DFT results

Ge2Si2TiV in C2 was studied in r²SCAN, where its volume equals 14 Å³ per atom.
BiMgO6Sr2 in Fm-3m was studied in LDA, where its volume equals 13 Å³ per atom.
CdSnCu2O4 in Imm2 was studied in MACE-MPA-0 (machine-learned potential) (remark: not the ground state), where its volume equals 17 Å³ per atom.
CHfN2W2 in P3m1 (pressure: 9 GPa) was studied in r²SCAN, where its volume equals 11 Å³ per atom.
Within PBEsol, CrMoN2 in P63/mmc ((0001) biaxial strain, ε = +1.2%) is found to have a volume of 9 Å³ per atom.
AgCu2Sn in P-6m2 was studied in PET-OMat-S (machine-learned potential), where its volume equals 18 Å³ per atom.
In2PSb in P-4m2 was studied in r²SCAN, where its volume equals 30 Å³ per atom.
Within PBE, A-type La2O3 ((0001) biaxial strain, ε = -1.6%) is found to have a volume of 17 Å³ per atom. Experiment gives unstrained La2O3 (Ia-3) a volume of 18.62 Å³/atom (diffraction).
Within PBEsol, Cd2STe in P3m1 is found to have a volume of 29 Å³ per atom.
Within MACE-MPA-0 (machine-learned potential), rock salt PbSe in Fm-3m is found to have a volume of 30 Å³ per atom. In experiments on PbSe (Fm-3m), the volume is 28.45 Å³/atom (120 K, diffraction).
Within rev-vdW-DF2, S2SeTeV2 in P3m1 is found to have a volume of 20 Å³ per atom.
bcc Ta was studied in PBEsol, where its volume equals 18 Å³ per atom. As measured, it has a volume of 18.06 Å³/atom (diffraction).
Within r²SCAN, B2 PtTi is found to have a volume of 16 Å³ per atom. As measured, it has a volume of 16.26 Å³/atom (diffraction).
AlInN2 in R3m was studied in RPBE, where its volume equals 14 Å³ per atom.
Within PBEsol, GeO8Si3 in P312 is found to have a volume of 16 Å³ per atom.
Within PBE+U, Ag6MnNi2O6 in C2/c is found to have a volume of 16 Å³ per atom.
Fe2Co3Au3 in Pmmm was studied in MACE-MPA-0 (machine-learned potential), where its volume equals 14 Å³ per atom.
Mo2CSi in R-3m was studied in LDA, where its volume equals 13 Å³ per atom.
B1 AlSb was studied in r²SCAN, where its volume equals 24 Å³ per atom. Measurements on AlSb (F-43m) find a volume of 28.86 Å³/atom (diffraction).
BiO6Sr2Ta in Pmm2 was studied in LDA, where its volume equals 16 Å³ per atom.
HfMo2N3 in P-3m1 was studied in PBE, where its volume equals 11 Å³ per atom.
Within r²SCAN, La2NiSe6Si in P4/mmm is found to have a volume of 23 Å³ per atom.
Within PBE, AlB2N2P in P3m1 is found to have a volume of 10 Å³ per atom.
Within r²SCAN, Pd2Ni2GeSi3 in Pm (-0.75% biaxial strain in the (010) plane) is found to have a volume of 14 Å³ per atom.
Within PET-OMat-S (machine-learned potential), β-CK2O3 is found to have a volume of 17 Å³ per atom. Experiment gives CK2O3 (P21/c) a volume of 15.66 Å³/atom (diffraction).
BiRh2SbZr2 in R3m was studied in PBE, where its volume equals 22 Å³ per atom.
Within PBE, TaZr2NbSi4 in Pmmm is found to have a volume of 17 Å³ per atom.
Ga2Se3 in R-3c (at 1 GPa) was studied in PBE, where its volume equals 23 Å³ per atom. Experimentally, Ga2Se3 (Cc) at ambient pressure has a volume of 24.56 Å³/atom (diffraction).
Within PET-OMAD-S (machine-learned potential), Na2MoO4 in Fd-3m is found to have a volume of 13 Å³ per atom. In the lab, it shows a volume of 13.50 Å³/atom (298 K, diffraction).
Within r²SCAN, O7ScSi2Y in C2 ((001) biaxial strain, ε = +2.4%) is found to have a volume of 12 Å³ per atom.
Within LDA, Ge2Ga2Se5 in P-3m1 is found to have a volume of 21 Å³ per atom.
Ge3O8Sn3Zn2 in P4mm was studied in rev-vdW-DF2, where its volume equals 16 Å³ per atom.